DFT results

Formula; Symmetry; System; Theory; Remark; Result; experiment
In4Ag4TiZr3; P-43m, cubic; -; SG4; -; bulk modulus 102 GPa; -
Ti4ZrV3Ge4; I-42m; -; DFT-r2SCAN; -; bulk modulus 146 GPa; -
InLuSi2O7; C2, monoclinic; -; TM; -; electron effective mass 0.43 electron masses; -
CdK2SiSe4; I-42m, tetragonal; -; PET-OMAD-S (machine-learned potential); -; bulk modulus 24 GPa; -
Hf2ZrTiN4; Pmmm; -; MACE-MPA-0 (machine-learned potential); -; "shear modulus (Hill average) 133.6 GPa; Young's modulus (Hill average) 344.1 GPa; Poisson's ratio (Hill average) 0.288; longitudinal speed of sound in a polycrystal 6.665 km/s; transverse speed of sound in a polycrystal 3.636 km/s; elastic Debye temperature 537.4 K"; -
Zn3Ti2Hf; P4/mmm, tetragonal; -; DFT-HSE06; -; lowest optical phonon at the zone centre (negative if imaginary) 100.3 cm⁻¹; -
AlZnLa; Imm2, orthorhombic; biaxial ε∥ = +1%, (001) plane; DFT-r2SCAN; -; lowest optical phonon at the zone centre (negative if imaginary) 70.78 cm⁻¹; -
AlRuMo6; Pm-3, cubic; -; PET-MAD-S 1.6 (machine-learned potential); -; "shear modulus (Hill average) 115.6 GPa; Young's modulus (Hill average) 293.6 GPa; elastic constant C11 415.5 GPa; elastic constant C12 111.4 GPa; elastic constant C44 96.13 GPa; Poisson's ratio (Hill average) 0.270"; -
Ni2CuAl; I-4m2; -; DFT-HSE06; -; calculated band gap 0.0 eV; -
M-type lutetium tantalate; C2/c, monoclinic; -; PET-OMAD-S (machine-learned potential); -; volume 12 Å³ per atom; LuTaO4 (P2/c): volume = 11.92 Å³/atom (diffraction)
Cu2NiFe; P4mm, tetragonal; -; TM; -; magnetic moment 0.8 μB per atom; -
In2SeBr6; I4/m, tetragonal; -; PET-OMat-S (machine-learned potential); -; volume 33 Å³ per atom; -
In4Al3As2Bi5; R3m, rhombohedral; -; DFT-r2SCAN; without LO-TO splitting; highest zone-center phonon 339 cm⁻¹; -
CdLi2SiSe2Te2; Fmm2, orthorhombic; -; DFT-r2SCAN; doubtful; hole mass (harmonic mean over directions) 0.713 m_e; -
Pt2CoMo; Cmcm, orthorhombic; -; HISS; -; "density of states within about 0.4 eV of the Fermi level 0.321 states/eV per atom; spin polarisation near the Fermi level 41.92 %; largest spin moment on one atom 2.493 μB"; -
NbW2Si6; C222; -; MS2; -; density of states within about 0.2 eV of the Fermi level 0.242 states/eV per atom; -
Sc3AsS2Se4; Cm; -; HSEsol; -; calculated smallest direct gap 1.640 eV; -
Be2Cd2STe3; P-4m2; -; DFT-PBEsol; without LO-TO splitting; highest zone-center phonon 464 cm⁻¹; -
strontium scandate; Ama2, orthorhombic; biaxial ε∥ = +1%, (010) plane; MN15-L; -; calculated smallest direct gap 3.289 eV; -
Ba2Ga2Al2Se3S5; P1; -; DFT-r2SCAN; -; "mean electronic relative permittivity 4.587; long-wavelength refractive index (mean over directions) 2.142"; -
LaInRb2S4; P2/m, monoclinic; -; DFT (LDA); doubtful: it includes the strain energy of another functional's geometry; formation energy -1.4 eV per atom; -
TaW2; Cmcm; on the lattice of TaNb2; DFT-PBEsol; -; calculated band gap 0.0 eV; -
AgSnGe; F-43m, cubic; -; SOGGA; doubtful; mean Fermi velocity 9.160 10⁵ m/s; -
α-Zn2V2O7; C2/c; +2% biaxial strain in the (001) plane; DFT-r2SCAN; -; "lowest optical phonon at the zone centre (negative if imaginary) 76.72 cm⁻¹; mean electronic relative permittivity 4.069; long-wavelength refractive index (mean over directions) 2.017"; -